KRb3Li4Te4 (I4mm), -1.5% biaxial strain in the (001) plane by HISS (remark: doubtful) → mh* (harmonic average over directions) 0.766 mₑ
O4Sc2Sr (C2/m, no. 12) by rev-vdW-DF2 (remark: doubtful) → mh* (harmonic average over directions) 3.135 mₑ
Bi2O2Se (I4/mmm, no. 139) by LDA → mh* (harmonic average over directions) 0.465 mₑ; vs experimental value: hole mass 2.41 m_e (single crystal, longitudinal, ARPES)
chloranil (C6Cl4O2), (001) biaxial strain, ε∥ = +1.5%, ε⊥ = 0 by HSE06+D3 (remark: doubtful) → mh* (harmonic average over directions) 3.325 mₑ
GeO2 (I4/m) by PBEsol (remark: doubtful) → mh* (harmonic average over directions) 4.901 mₑ
tetragonal CHN by optB86b-vdW (remark: doubtful) → mh* (harmonic average over directions) 2.749 mₑ
Br4GePb (C2/m, no. 12) by LDA (remark: doubtful) → mh* (harmonic average over directions) 0.729 mₑ, relative energy E_rel (reference: C2 structure) -0.520 meV/atom
AlF6Na3 (I4/mmm, no. 139), under 5 GPa pressure by PBEsol (remark: doubtful) → mh* (harmonic average over directions) 4.793 mₑ
IrN2 (P21/c, no. 14), uniaxial strain ε = -1% along [010] by GLLB-SC → mh* (harmonic average over directions) 0.386 mₑ
CN4Si2 (Aea2, no. 41), uniaxial [010] strain of +1%, laterally clamped by PBEsol (remark: doubtful) → mh* (harmonic average over directions) 2.067 mₑ
BTe (Fmm2, no. 42) by GLLB-SC (remark: doubtful) → mh* (harmonic average over directions) 0.291 mₑ
CdS6Zn5 (R3, no. 146) by r²SCAN → mh* (harmonic average over directions) 0.479 mₑ
lithium niobate-type GeO3Zn by PBEsol → mh* (harmonic average over directions) 2.453 mₑ
MoSe6W2 (P-6m2, no. 187), under 1 GPa pressure by r2SCAN+D3(BJ) → mh* (harmonic average over directions) 0.870 mₑ
C6H6 (Pbca), +2.25% biaxial strain in the (010) plane by r2SCAN+D3(BJ) → mh* (harmonic average over directions) 2.354 mₑ, strain energy Es 0.358 meV/atom, mean in-plane stress σ∥ (positive = tensile) 0.174 GPa
Ga2N7Sc3Y2 (R3m, no. 160) by r²SCAN → mh* (harmonic average over directions) 0.600 mₑ